Formula & Symmetry & Case & Functional & Remark & Result & expt. \\
\hline
AlB2-type uranium diboride & - & - & vdW-DF3-opt2 & - & spin moment of U 0.00 μB & - \\
GeS$_3$Sn & P2$_1$/c & - & PBE0 & - & formation energy -0.43 eV per atom & - \\
LiBO2 & P21/c & on the r2SCAN structure & diffusion Monte Carlo & - & cohesive energy 5.91 eV per atom & - \\
A15 trichromium silicide & - & - & BEEF-vdW & - & elastic constant C33 484 GPa; elastic constant C44 142 GPa; elastic constant C66 142 GPa & C44 = 128.7 GPa (single crystal, ultrasonic wave speeds) \\
Ti5Ge3 & P63/mcm & - & PBE0 & - & volume 15.8 Å³ per atom & volume = 16.06 Å³/atom (diffraction) \\
Be$_3$Al$_2$Si$_6$O$_{18}$ beryl & - & - & RPBE & - & lattice constant a 9.373 Å; lattice constant c 9.323 Å & a = 9.206, c = 9.205 Å (beryl, X-ray diffraction) \\
triclinic silver dimolybdate & - & - & DFT (PBE) & it relaxed far from the starting structure & static dielectric constant 15.3 & static permittivity = 13.3 (ceramic, microwave, sintered at 460 C) \\
Rh$_3$Th$_7$ & P6$_3$mc & - & r2SCAN-L & - & lattice constant a 10.060 Å; lattice constant c 6.323 Å & a = 10.031, c = 6.287 Å (D102) \\